1. Ba₄InNbO₈ in Cmmm, #65, electron carriers: r2SCAN + spin-orbit coupling thermopower at 600 K for a doping level of 1e+18 cm⁻³ -656 μV/K, thermopower at 600 K for a doping level of 1e+19 cm⁻³ -458 μV/K, thermopower at 600 K for a doping level of 1e+20 cm⁻³ -268 μV/K, thermopower at 600 K for a doping level of 1e+21 cm⁻³ -122 μV/K
2. LiFe(PO4)(OH) in P-1, at 300 K: r2SCAN+U cubic force at classical thermal amplitudes (% of harmonic) 16, percentage of the inverse lifetime of heat-carrying phonons due to four-phonon collisions 9, percentage of κ_lat carried by phonon coherences 8
3. Sr₂CoMoO₆ in P1̄, #2: HSE06 clamped-ion dielectric permittivity ε(∞) 4.89, refractive index n 2.21, birefringence magnitude 0.008, electronic zero-frequency reflectivity R(0) 0.142, α_e 16.7 Å³ per formula unit
4. DyCuSn in P6₃mc, #186: r2SCAN + spin-orbit coupling (remark: The undoped crystal's own electrons and holes change the coefficient by 10 μV/K or more up to 10²⁰ per cm³ at 300 K, up to 10²⁰ at 600 K and up to 10²¹ at 900 K, and the second set's often at heavier doping and lower temperature too. Those values, of which some even have their sign reversed, hang on the overlap, and on giving electrons and holes the same relaxation time. r2SCAN can close a real gap. In the DFT code and without spin-orbit coupling, HSE06 gives these bands no gap) undoped electrical conductivity over relaxation time along the a axis at 300 K 100 ×10¹⁸ per Ω m s, undoped electrical conductivity over relaxation time along the a axis at 600 K 100 ×10¹⁸ per Ω m s, undoped electrical conductivity over relaxation time along the a axis at 900 K 100 ×10¹⁸ per Ω m s, undoped electrical conductivity over relaxation time along the c axis at 300 K 36 ×10¹⁸ per Ω m s, undoped electrical conductivity over relaxation time along the c axis at 600 K 37 ×10¹⁸ per Ω m s, undoped electrical conductivity over relaxation time along the c axis at 900 K 39 ×10¹⁸ per Ω m s
5. CuVF₆ in P1̄, #2, T/K = 300: r2SCAN single-grain lattice thermal conductivity κ_l (a axis, 100 nm grain) 3.5 W/(m K), lattice thermal conductivity κ_L of an individual 100 nm crystallite along the b axis 2.7 W/(m K), κ_L along c in a single 100 nm grain 5.0 W/(m K)
6. Ca₄Ta₆O₁₉ in I23, #197, electron carriers: HSE06 + spin-orbit coupling thermopower at 300 K for a doping level of 1e+18 cm⁻³ -437 μV/K, thermopower at 300 K for a doping level of 1e+19 cm⁻³ -244 μV/K, thermopower at 300 K for a doping level of 1e+20 cm⁻³ -87 μV/K, thermopower at 300 K for a doping level of 1e+21 cm⁻³ -22 μV/K
7. Bi4Te5Se in C2/m, holes: HSE06 + spin-orbit coupling thermopower at 900 K for a doping level of 1e+18 cm⁻³ -44 μV/K, thermopower at 900 K for a doping level of 1e+19 cm⁻³ -43 μV/K, thermopower at 900 K for a doping level of 1e+20 cm⁻³ -37 μV/K, thermopower at 900 K for a doping level of 1e+21 cm⁻³ 24 μV/K
8. cubic YOF in F4̄3m, #216, holes in the valence band: r2SCAN + spin-orbit coupling maximum PF/τ at 300 K 55 ×10¹⁰ W/(m K² s), maximum PF/τ at 600 K 81 ×10¹⁰ W/(m K² s), maximum PF/τ at 900 K 87 ×10¹⁰ W/(m K² s)
9. maricite-type AgMgVO₄, holes in the valence band: r2SCAN + spin-orbit coupling thermopower at 900 K for a doping level of 1e+18 cm⁻³ 857 μV/K, thermopower at 900 K for a doping level of 1e+19 cm⁻³ 658 μV/K, thermopower at 900 K for a doping level of 1e+20 cm⁻³ 460 μV/K, thermopower at 900 K for a doping level of 1e+21 cm⁻³ 262 μV/K
10. Cs₂NaScP₂ in Ibam, #72: r2SCAN+rVV10 mean on-site interatomic force constant (IFC) for Cs 28 N/m, mean on-site interatomic force constant (IFC) for Na 40 N/m, mean on-site interatomic force constant (IFC) for Sc 152 N/m, mean on-site interatomic force constant (IFC) for P 90 N/m
11. BaDyCuTe3 in Cmcm: r2SCAN+rVV10 Ba root mean square displacement (1D RMSD) at 0 K 0.043 Å, Dy root mean square displacement (1D RMSD) at 0 K 0.037 Å, Cu root mean square displacement (1D RMSD) at 0 K 0.056 Å, Te root mean square displacement (1D RMSD) at 0 K 0.039 Å
12. SrAl2P2 in P63/mmc, at 300 K: r2SCAN lattice thermal conductivity along the a axis 13 W/(m K), κ_L along b 13 W/(m K), lattice thermal conductivity along the c axis 8.8 W/(m K)
13. Ca2MnF6 in P42/mnm: r2SCAN+U and HSE06 static ε_r 7
14. AlWO₄ in C2/m, #12, T/K = 600: r2SCAN+U κ_L 14 W/(m K), isotopically pure lattice thermal conductivity 14 W/(m K), polycrystalline lattice thermal conductivity (100 nm grain size) 9.7 W/(m K), phonon thermal diffusivity 3.7 mm²/s, heat capacity at constant volume (C_v) 3.75 MJ/(m³ K), heat-capacity-weighted anharmonic linewidth (% of frequency) 2.2
15. Ca₃MoO₆ in R3̄, #148: r2SCAN constant-volume temperature coefficient of the bandgap at 300 K -0.72 meV/K, zero-point vibrational correction to the bandgap without lattice expansion -677 meV, constant-volume vibrational band-gap renormalisation at 300 K -787 meV
16. Ba₂SiS₄ in Pnma, #62: r2SCAN+rVV10 mean on-site interatomic force constant (IFC) for Ba 60 N/m, mean on-site interatomic force constant (IFC) for Si 325 N/m, mean on-site interatomic force constant (IFC) for S 129 N/m
17. NbV₂O₆ in P1, #1: r2SCAN+U and HSE06 static ε_r 18
18. ordered HgSe₀.₇₅S₀.₂₅ in Pmn2₁, #31: r2SCAN+rVV10 (remark: may be too low, without LO-TO splitting) high-frequency edge of the phonon DOS 256 cm⁻¹
19. ZnMnTe₂ in P4̄m2, #115, T/K = 300: r2SCAN+rVV10 single-grain lattice thermal conductivity κ_l (a axis, 100 nm grain) 4.4 W/(m K), lattice thermal conductivity κ_L of an individual 100 nm crystallite along the b axis 4.4 W/(m K), κ_L along c in a single 100 nm grain 3.7 W/(m K)
20. Zr₅Sn₄ in P6₃/mcm, #193: r2SCAN Zr root mean square displacement (1D RMSD) at 298 K 0.074 Å, Sn root mean square displacement (1D RMSD) at 298 K 0.074 Å
21. Ba₂Bi₂O₅ in P4/mmm, #123: HSE06 + spin-orbit coupling Seebeck coefficient at zero doping and T = 300 K -23 μV/K, Seebeck coefficient at zero doping and T = 600 K -33 μV/K, Seebeck coefficient at zero doping and T = 900 K -39 μV/K
22. LaYbO3 in Pnma: r2SCAN and HSE06 static ε_r 30; vs expt.: static permittivity = 26 (polycrystal, 97% dense, 295 K, microwave)
23. Sn2(PO4)Cl in Ama2, holes: r2SCAN + spin-orbit coupling max. power factor/τ (Seebeck magnitude ≥ 100 μV/K, T = 300 K) 9.2 ×10¹⁰ W/(m K² s)
24. SrSnIrO₆ in P3̄1c, #163: r2SCAN average Sr vibrational frequency ω_av 123 cm⁻¹, average Sn vibrational frequency ω_av 196 cm⁻¹, average Ir vibrational frequency ω_av 198 cm⁻¹, average O vibrational frequency ω_av 445 cm⁻¹